Computed values

We ran HSE06@PBE on Zn6S5Se (P3m1) and found that its calculated widest gap near the Fermi level is 2.514 eV and its calculated gap between filled and empty levels is 2.514 eV. We ran PBE+D3(BJ) on a neutral B_As center (site 1 of 4) in Ga₅BAs₆ (Pmm2) (24 atoms/cell) and found that its calculated widest gap near the Fermi level is 0.321 eV and its calculated gap between filled and empty levels is 0.000 eV. When a neutral Hf_Sn center in Hf₂SnSiO₈ (I4̄m2) (48 atoms/cell) is calculated with WC, the calculated widest gap near the Fermi level is 3.653 eV and the calculated gap between filled and empty levels is 3.653 eV. When ScInSiGeO₇ (P1) is calculated with GGA-PBE, the calculated widest gap near the Fermi level is 3.433 eV and the calculated gap between filled and empty levels is 3.433 eV. We ran HSE on a neutral Va_P center in Al₂AsP (P4̄m2) (64 atoms/cell) and found that its calculated widest gap near the Fermi level is 1.695 eV, its calculated gap between filled and empty levels is 0.053 eV, its net spin moment of the cell is 1 μB and its largest spin moment on one atom is 0.005 μB. When the barium zirconium hafnium oxide Ba₂ZrHfO₆ (P4/mmm) is calculated with HSE06@PBE, the calculated widest gap near the Fermi level is 5.107 eV and the calculated gap between filled and empty levels is 5.107 eV. We ran r2SCAN+rVV10 on As substituting for Se (next to 1 Mo and 2 W) in a sheet of WMoS2Se2 (1 in 12) and found that its calculated widest gap near the Fermi level is 1.550 eV and its calculated gap between filled and empty levels is 0.000 eV. When a neutral Cr_W center in tungsten chromium silicide WCr₂Si₆ (C222) (36 atoms/cell) is calculated with r²SCAN, the calculated widest gap near the Fermi level is 0.392 eV and the calculated gap between filled and empty levels is 0.392 eV. We ran r²SCAN on Ga₂Al₃PSb₄ (Cm) and found that its calculated widest gap near the Fermi level is 0.367 eV and its calculated gap between filled and empty levels is 0.367 eV. We ran r²SCAN on In substituting for Si in ZrSiC2 (R3m) (1 in 7) and found that its calculated widest gap near the Fermi level is 1.336 eV and its calculated gap between filled and empty levels is 0.000 eV. We ran r²SCAN on 1:2 ordered perovskite Ba₃MgNb₂O₉ and found that its calculated widest gap near the Fermi level is 3.280 eV and its calculated gap between filled and empty levels is 3.280 eV. When Sn substituting for In (site 1 of 3) in In3AlS6 (R3) (1 in 9) is calculated with GGA-PBEsol, the calculated widest gap near the Fermi level is 0.685 eV and the calculated gap between filled and empty levels is 0.000 eV. When HInO2 (Pmn21) is calculated with PBEsol0, the calculated widest gap near the Fermi level is 3.911 eV and the calculated gap between filled and empty levels is 3.911 eV. In the lab, HInO2 (Pmn21) shows an optical gap of 3.7 eV (at an unstated temperature, by diffuse reflectance, on a powder). When ScAlO₃ perovskite (Pnma) is calculated with WC, the calculated widest gap near the Fermi level is 4.672 eV and the calculated gap between filled and empty levels is 4.672 eV. We ran GFN1-xTB (tight binding) on B₂NP (P3m1) and found that its calculated widest gap near the Fermi level is 1.177 eV and its calculated gap between filled and empty levels is 1.177 eV. We ran r²SCAN on a Zr_In center in scandium indium aluminum nitride ScInAlN₃ (P3m1) (substitution level 1/4) (remark: doubtful) and found that its calculated widest gap near the Fermi level is 1.865 eV.